Calculations on MoSSe (space group P3̄m1) with GLLB-SC yield a theoretical smallest direct gap of 1.017 eV.
Calculations on the (11-20) surface of HgMgTe2 (space group R3m) (6.9 Å film) with DFT (PBEsol) yield a theoretical smallest direct gap of 1.297 eV.
With HSEsol, we obtain for Bi₂O₂Se (space group I4/mmm) a theoretical smallest direct gap of 1.991 eV.
Calculations on the (110) surface plane of AlSb (space group F4̄3m) (8.8 Å thick film) with HSE06@PBE yield a theoretical smallest direct gap of 1.871 eV. Experiment gives bulk AlSb (F-43m) a smallest direct gap of 2.39 eV (extrapolated to 0 K).
With HSE06@PBE, we obtain for a sheet of WMoSe3Te (space group P2/m) (1 layer) a theoretical smallest direct gap of 2.050 eV.
Calculations on Li2HOI (space group Pnma) with HSE06 hybrid DFT yield a theoretical smallest direct gap of 5.453 eV.
Calculations on In₃PAs₂ (space group P3m1) with HSEsol yield a theoretical smallest direct gap of 0.636 eV. In the lab, In3PAs2 (alloy, F-43m) shows a band gap of 0.7 eV (0 K, transmission edge and photoluminescence).
With DFT-LDA, we obtain for the (11-20) surface of Ga3PAsSb (space group P3m1) (8.0 Å film) a theoretical smallest direct gap of 1.188 eV.
With HSEsol, we obtain for SnBiSbTe₄ (space group R3m) (remark: doubtful: the step to a band edge, which was taken from another method's bands, may not hold here) a theoretical smallest direct gap of 0.442 eV.
Calculations on beta-Ge3N4 (space group P63/m) with HSE06@PBE yield a theoretical smallest direct gap of 3.602 eV.
With HSE06@PBE, we obtain for the (100) surface plane of HfZrO₄ (space group Pmmn) (5.4 Å thick film) a theoretical smallest direct gap of 4.344 eV.
With HSE06 hybrid DFT, we obtain for a two-dimensional (2D) nanosheet of α-GeSe (space group Pnma) (1 monolayer) a theoretical smallest direct gap of 1.520 eV. In the lab, GeSe (Pnma) shows a smallest direct gap of 1.52 eV (nanostructure, 4 layers, diffuse reflectance).
Calculations on a two-dimensional (2D) nanosheet of 2H-WS₂ (3 layers thick) with DFT (PBE) yield a theoretical smallest direct gap of 1.854 eV. Experimentally, bulk WS2 (P63/mmc) has a smallest direct gap of 1.97 eV (spectroscopic ellipsometry).
With HSE06 hybrid DFT, we obtain for the (100) surface of Al3PAs2 (space group I-4m2) (4.0 Å film) a theoretical smallest direct gap of 2.914 eV.
Calculations on a sheet of Sn3ZnO4 (space group Pmm2) (1 layer) with DFT-LDA yield a theoretical smallest direct gap of 2.595 eV.
With PBE0@PBE, we obtain for the (110) surface plane of HfSiO₄ (space group F4̄3m) (11.7 Å thick film) a theoretical smallest direct gap of 3.409 eV.
Calculations on the (010) surface plane of beta-Li₅AlO₄ (12.8 Å thick film) with TPSS yield a theoretical smallest direct gap of 3.439 eV.
With DFT (PBEsol), we obtain for the (101̄0) surface plane of ScGaN₂ (space group R3̄m) (4.5 Å thick film) (remark: doubtful: the gap is so narrow that the bands may be crossed or inverted) a theoretical smallest direct gap of 0.076 eV.
Calculations on the (11-20) surface of MgCd3S2Te2 (space group R3m) (10.8 Å film) with DFT (PBE) yield a theoretical smallest direct gap of 1.508 eV.
With DFT (PBE), we obtain for a two-dimensional (2D) nanosheet of SnBi₂Se₂Te₂ (space group R3m) (1 monolayer) a theoretical smallest direct gap of 0.380 eV.
With HSE06@PBE, we obtain for the (100) surface plane of LuNaSSe (space group I4₁md) (11.2 Å thick film) a theoretical smallest direct gap of 3.289 eV.
With PBE+D3, we obtain for tetragonal LaOBiS₂ a theoretical smallest direct gap of 0.918 eV. In experiments on it, the optical gap is 1.0 eV (from a Tauc plot that assumes a direct transition, at an unstated temperature, by diffuse reflectance, on a powder).
With HSE06@PBE, we obtain for the (110) surface plane of SnSeS (space group Imma) (13.3 Å thick film) a theoretical smallest direct gap of 1.214 eV.
Calculations on a two-dimensional (2D) nanosheet of Bi₂BrI₅ (space group Cm) (2 layers thick) with HSEsol yield a theoretical smallest direct gap of 3.083 eV.
Calculations on the (001) surface of Ruddlesden-Popper Ba2SnO4 (space group I4/mmm) (13.2 Å film) with HSE06@PBE yield a theoretical smallest direct gap of 4.149 eV.
With HSE06@PBE, we obtain for a (112̄0) thin film of AlBN₂ (parent-cubic {110} orientation, thickness of about 9 Å, with replacement of the outermost nitrogen by arsenic) a theoretical smallest direct gap of 2.756 eV.
Calculations on the (101̄0) surface plane of hexagonal CdSe (14.9 Å thick film) with DFT (PBEsol) yield a theoretical smallest direct gap of 1.010 eV. Experiment gives bulk CdSe (hexagonal, P63mc) a band gap of 1.74 eV.
Calculations on the (110) surface plane of SnSiO₄ (space group C222₁) (10.2 Å thick film) with DFT (PBEsol) yield a theoretical smallest direct gap of 2.711 eV.
With DFT (PBEsol), we obtain for the (110) surface plane of SnGeO₄ (space group I4₁md) (4.6 Å thick film) a theoretical smallest direct gap of 2.108 eV.
With r2SCAN meta-GGA, we obtain for zinc-blende GaAs (space group F-43m) a theoretical smallest direct gap of 0.578 eV. Experimentally, GaAs (F-43m) has a band gap of 1.42 eV (zincblende, 300 K, spectroscopic ellipsometry).
With optB88-vdW, we obtain for a (110) thin film of SrS (≈8 Å thick, Sr → Ba substitution at the outermost Sr sites) a theoretical smallest direct gap of 1.936 eV.
Calculations on a two-dimensional (2D) nanosheet of 1T-HfSe₂ (1 monolayer) with MS2 yield a theoretical smallest direct gap of 1.625 eV. In the lab, bulk HfSe2 (1T, P-3m1) shows a smallest direct gap of 2.02 eV (reflectivity).